When monoclinic RuCoNi in P21/m is calculated with RPBE, the density of states within about 0.2 eV of the Fermi level is 1.404 states/eV per atom, the spin polarisation near the Fermi level is -16.97 % and the largest spin moment on one atom is 1.191 μB.

When InGaN2 in Pmn21 is calculated with CHGNet 0.3.0 (machine-learned potential), the shear modulus (Hill average) is 43.08 GPa, the Young's modulus (Hill average) is 116.8 GPa, the Poisson's ratio (Hill average) is 0.356, the Vickers hardness (empirical estimate) is 6.505 GPa, the longitudinal speed of sound in a polycrystal is 5.466 km/s and the transverse speed of sound in a polycrystal is 2.585 km/s.

When a two-dimensional structure of rhombohedral gallium(II) sulfide in R3m (1-layer slab) is calculated with HSE06@PBE, the electron affinity is 3.48 eV.

We ran HSE06+D3(BJ) on a neutral Zn-site vacancy (V_Zn) in trigonal Mg2CdZnO4 in P3m1 (supercell size: 32 atoms) and found that its theoretical widest gap near the Fermi level is 1.925 eV, its theoretical gap between filled and empty levels is 0.379 eV, its net spin moment of the cell is 1.996 μB and its largest spin moment on one atom is 0.394 μB.

When the (100) surface of LaPd2Si2 in I4/mmm (4.3 Å film) is calculated with GGA-PBE, the mean distance to the nearest neighbour is 2.530 Å, the distance between the film's outermost nuclei is 2.338 Å and the shortest distance between two atoms is 2.423 Å.

When a neutral N self-interstitial (N_i) in trigonal Ga2NP in P3m1 (36-atom supercell, referenced to the pure elements) is calculated with GGA-PBEsol, the formation energy is 1.88 eV.

We ran GGA-PBE on orthorhombic In3Ga2PAs4 in Imm2 and found that its lattice constant a is 4.208 Å, its lattice constant b is 4.220 Å, its lattice constant c is 29.92 Å, its density is 5.091 g/cm³, its mean distance to the nearest neighbour is 2.566 Å and its shortest distance between two atoms is 2.462 Å.

We ran rVV10 on MnFeCl4 in C2/m and found that its magnetic moment is 1.50 μB per atom.

When the (001) MnP-type platinum silicide surface (9.0 Å thick layer) is calculated with PET-OMat-S (machine-learned potential), the surface energy is 1.37 J/m².

When a Sn atom occupying a Ti lattice site (Sn_Ti) in cubic RbKTiCl6 in F-43m (on 1 of 4 sublattice sites) is calculated with GGA-PBEsol, the substitution energy is 2.94 eV.

When the (10-10) wurtzite gallium phosphide surface in P63mc (6.7 Å thick layer) is calculated with HSE06@PBE, the theoretical smallest direct gap is 2.422 eV. As measured, GaP (P63mc) has a band gap of 2.19 eV (nanostructure, film, 10 K, photoluminescence excitation).

We ran GGA-PBEsol on a neutral Ge-site vacancy (V_Ge) (next to 6 Co and 3 Ti) in trigonal Ti3Co3Ge2Si in P3 (supercell size: 27 atoms) and found that its mean outward shift of the defect site's first shell of neighbours is -0.214 Å and its largest shift of a host atom is 0.524 Å.

We ran WC on a P atom occupying a C lattice site (P_C) in rhombohedral In2CTe in R3m (on 1 of 7 sublattice sites) (remark: doubtful: it includes the strain energy of another functional's geometry) and found that its substitution energy is -2.59 eV.

We ran rVV10 on the (100) orthorhombic Ga2AlSb3 surface in Imm2 (6.5 Å thick layer) and found that its electron affinity is 4.71 eV.

When monoclinic ordered Cd0.25Zn0.75O in Pm is calculated with GGA-PBE, the hole mass (harmonic mean over directions) is 0.267 m_e.

When a two-dimensional structure of rhombohedral ordered InTe0.5Se0.5 in R3m (2L) is calculated with PBE+D4, the theoretical smallest direct gap is 0.887 eV.

When the (100) orthorhombic Ag2CuSn surface in Pmn21 (4.7 Å thick layer) is calculated with GGA-PBE, the theoretical band gap is 0.00 eV.

We ran SevenNet-0 (machine-learned potential) on a neutral Cu-on-Ag antisite in AgCuAl3 in P3m1 (30-atom cell, from the pure elements) and found that its formation energy is -0.34 eV.

When cubic RuRh3Al4 in Im-3m is calculated with PET-MAD-S 1.6 (machine-learned potential), the volume is 13.3 Å³ per atom.

We ran GGA-PBE on the (11-20) trigonal Al3NPAs surface in P3m1 (3.7 Å thick layer) and found that its ionization energy is 5.35 eV.

We ran r²SCAN on the (010) surface of HfTiC in Cmmm (11.5 Å film) and found that its work function is 3.55 eV.

We ran AM05 on the (110) monoclinic Nb4Ta2C3 surface in C2/m (9.2 Å thick layer) and found that its work function is 2.81 eV.

When monoclinic HfZrSn2S8 in Pm is calculated with rev-vdW-DF2, the electron effective mass is 0.72 electron masses.

When tetragonal LaSbTe in P4/nmm is calculated with GGA-PBE, the formation energy is -1.27 eV per atom.

When the (010) orthorhombic Lu2AlGaB8 surface in Amm2 (9.2 Å thick layer) is calculated with PET-OMAD-S (machine-learned potential), the surface energy is 2.47 J/m².

We ran GGA-PBEsol on monoclinic Y2Sc2InN5 in C2/m and found that its formation energy is -1.52 eV per atom.

When a neutral Se antisite on the S site (Se_S) (next to 1 Cd and 3 Hg) in trigonal Cd4Hg2S3Se3 in P3m1 (supercell size: 36 atoms) is calculated with r²SCAN, the mean outward shift of the defect site's first shell of neighbours is 0.085 Å and the largest shift of a host atom is 0.100 Å.

We ran LDA on the (010) orthorhombic CaSn surface in Cmcm (17.2 Å thick layer) (remark: doubtful: it includes the strain energy of another functional's geometry) and found that its surface energy is 0.52 J/m².

We ran SevenNet-l3i5 (machine-learned potential) on a neutral Ag antisite on the La site (Ag_La) in rhombohedral LaAgO2 in R-3m (28-atom supercell, referenced to the pure elements) and found that its formation energy is 9.61 eV.

When the (001) monoclinic MnFe2Ni3 surface in P2/m (12.2 Å thick layer) is calculated with GGA-PBEsol, the magnetic moment is 1.67 μB per atom.

We ran GGA-PBEsol on monoclinic LuScSi2O7 in C2 and found that its lattice constant a is 6.616 Å, its lattice constant b is 8.630 Å, its lattice constant c is 4.700 Å, its density is 4.911 g/cm³, its mean distance to the nearest neighbour is 1.726 Å and its β of the conventional cell is 102.0 °.

When a N atom occupying an O lattice site (N_O) (site 1 of 3) in rhombohedral Mg4CoO5 in R-3m (doped with 20% nitrogen) is calculated with LDA, the net spin moment of the cell is 0.000 μB and the largest spin moment on one atom is 0.000 μB.